Computed values

Within PBE+U, Gd3AgSnTe7 (space group P63) is found to have a formation energy from the elements of -1.14 eV per atom. Fe4RhCo3 (space group P4/mmm) (at 9 GPa) was studied in MACE-MPA-0 (machine-learned potential), where its V/N equals 11.7 Å³/atom. Within DFT (r2SCAN), B2 TaRu (space group Pm-3m) is found to have a DOS within ~0.2 eV of E_F of 1.470 states/eV per atom and a Fermi velocity averaged over the Fermi surface of 3.157 10⁵ m/s. Zr6NiTe2 (space group P-62m) was studied in SevenNet-0 (machine-learned potential), where its V/N equals 21.4 Å³/atom. ZrMg3 (space group Pm-3m) (in the ZrCd3 lattice) was studied in DFT (PBE), where its lowest zone-center optical phonon frequency (negative if imaginary) equals 195.1 1/cm. Within DFT (PBEsol), Sr2Co2O5 (space group P4/mmm) (spins ferromagnetic) is found to have a DOS within ~0.2 eV of E_F of 0.627 states/eV per atom, a spin polarization near E_F of -87.50 % and a largest atomic spin magnetic moment of 2.172 μB. Measurements on SrCoO2.5 (Ima2) find an ordered moment of 3.12 μB (for Co, give or take 0.13, the larger of two, on the octahedral site, at 10 K, by neutron diffraction, on a powder). Within SevenNet-0 (machine-learned potential), TaSi4C5 (space group R3m) is found to have a formation energy from the elements of -0.22 eV per atom. Within PBE+D3(BJ), Mn2Sb2Te5 (space group P-3m1) (+1.5% [11-20] uniaxial strain, lateral dimensions fixed) is found to have an average nearest-neighbor distance of 2.899 Å, a shortest Te–neighbor distance in the first coordination shell of 2.839 Å and a longest Te–X distance (X = first-shell neighbor) of 3.178 Å. MgPb2Se2Te (space group Imm2) ((010) biaxial strain, ε = +1.5%) was studied in PW91, where its V/N equals 30.2 Å³/atom. Within SevenNet-0 (machine-learned potential), Na2AgI3 (space group P-3m1) ((0001) biaxial strain, ε = +0.8%) (remark: without LO-TO splitting) is found to have a highest optical phonon frequency at Γ of 153 1/cm. Ga2NP (space group P3m1) ((0001) biaxial strain, ε = +1%) was studied in DFT (PBE), where its a equals 3.589 Å, its c-axis length equals 5.880 Å, its density ρ equals 4.669 g/cm³, its average nearest-neighbor distance equals 2.097 Å, its shortest Ga–neighbor distance in the first coordination shell equals 1.979 Å and its longest Ga–X distance (X = first-shell neighbor) equals 2.384 Å. Pb3C2Ge (space group P3m1) was studied in TPSS (remark: doubtful: it includes the strain energy of another functional's geometry), where its formation energy from the elements equals 1.17 eV per atom. PtAg (space group P4/mmm) was studied in PET-OMAD-S (machine-learned potential), where its bulk modulus K equals 181 GPa. Te-I was studied in PET-OMat-S (machine-learned potential) (remark: doubtful: it relaxed to a cell whose proportions differ from the given one's by over 8%), where its stiffness matrix element C44 equals 22.70 GPa, its polycrystalline Poisson's ratio ν (Hill average) equals 0.294, its isotropic aggregate V_P equals 2.564 km/s, its aggregate shear-wave velocity V_S equals 1.384 km/s and its elastic Debye temperature θ_D equals 140.4 K. In the lab, Te (P3121) shows a C44 of 31.2 GPa (trigonal, single crystal), a Poisson's ratio of 0.33 (hexagonal), a longitudinal speed of sound of 2610 m/s, a transverse speed of sound of 1.41 km/s (polycrystal, 98% dense, ultrasonic pulse-echo) and a Debye temperature of 153 K (low-temperature value). ordered InP0.5Sb0.5 (space group R3m) was studied in PET-OMat-S (machine-learned potential), where its formation energy from the elements equals -0.12 eV per atom. Within GW (G0W0@PBE), ordered Hf0.5Zr0.5S2 (space group P-3m1) (-2.4% [1-100] uniaxial strain, lateral dimensions fixed) is found to have a computed band gap of 1.38 eV. Within PET-OMat-S (machine-learned potential), Co3Ir2Si10 (space group R-3m) is found to have an arithmetic mean of the Voigt and Reuss shear moduli of 51.04 GPa and an isotropic Young's modulus in the Voigt–Reuss–Hill (VRH) scheme of 137.7 GPa. Within DFT (LDA), a free-standing 2D crystal of InS (in the InSe lattice) is found to have an E_vac − E_VBM of 5.85 eV. TaPt3S6Se2 (space group P2/m) (+1% biaxial strain in the (100) plane) was studied in PBE+D3(BJ) (remark: doubtful: the average over energy may be far from the value at the Fermi level itself, and can even change the other way), where its DOS within ~0.4 eV of E_F equals 0.337 states/eV per atom. Within DFT (PBEsol), ScMn6Sn3Si3 (space group P-6m2) ((0001) biaxial strain, ε = -1.2%) is found to have a strain along the (0001) plane normal of 0.802 %. face-centered cubic Pt was studied in DFT (PBEsol), where its stiffness matrix element C44 equals 77.22 GPa, its polycrystalline Poisson's ratio ν (Hill average) equals 0.394, its isotropic aggregate V_P equals 4.191 km/s, its aggregate shear-wave velocity V_S equals 1.755 km/s and its elastic Debye temperature θ_D equals 239.5 K. Measurements on it find a C44 of 76.5 GPa (single crystal, 300 K), a Poisson's ratio of 0.39, a longitudinal speed of sound of 3.96 km/s (polycrystal, 293 K), a transverse speed of sound of 1730 m/s, or 1.73 km/s (293 K) and a Debye temperature of 240 K (low-temperature value). Within EAM (force field), Fe4Co3Ni (space group P4/mmm) (P4/mmm-ordered, unlike-pair fraction 33%) is found to have an E − E(Im-3m ordering) of 0.129 meV/atom. CdMnTe2 (space group P4/mmm) was studied in DFT (LDA) (remark: not the ground state), where its energy difference ΔE with respect to the R3m phase equals 10.83 meV/atom, its polycrystalline Poisson's ratio ν (Hill average) equals 0.301, its isotropic aggregate V_P equals 3.744 km/s, its aggregate shear-wave velocity V_S equals 1.998 km/s and its elastic Debye temperature θ_D equals 227.9 K. ordered In0.5Al0.5P (space group Pmn21) was studied in DFT (PBEsol), where its hole effective mass m_h* harmonically averaged over directions equals 0.302 mₑ.